Computed values

Experiment gives MgZn3Te4 (alloy, F-43m) a band gap of 2.4 eV (UV-vis-NIR transmittance). We ran HSE06 hybrid DFT on MgZn3Te4 (No. 156) and found that its calculated energy gap is 2.26 eV. When scandium tantalate (ScTaO4) (No. 12) is calculated with HSE06 hybrid DFT, the calculated energy gap is 5.30 eV. When SrHfV2O8 (P-3m1) is calculated with r2SCAN+D3(BJ), the calculated energy gap is 3.55 eV. When AuPd (No. 141) is calculated with HSE06 hybrid DFT, the calculated energy gap is 0.00 eV. We ran HSE06 hybrid DFT on Ge4PbC3 (No. 156) (in the Ge4SnC3 lattice) and found that its calculated energy gap is 0.00 eV. We ran r2SCAN-L on Pd2CuAl (No. 65) and found that its calculated energy gap is 0.00 eV. When In6PSb5 (No. 21) (+2.25% shear deformation between [100] and [010]) is calculated with HSE06 hybrid DFT, the calculated energy gap is 0.24 eV. When Mg2ZnO3 (No. 71) is calculated with HSE06 hybrid DFT, the calculated energy gap is 4.70 eV.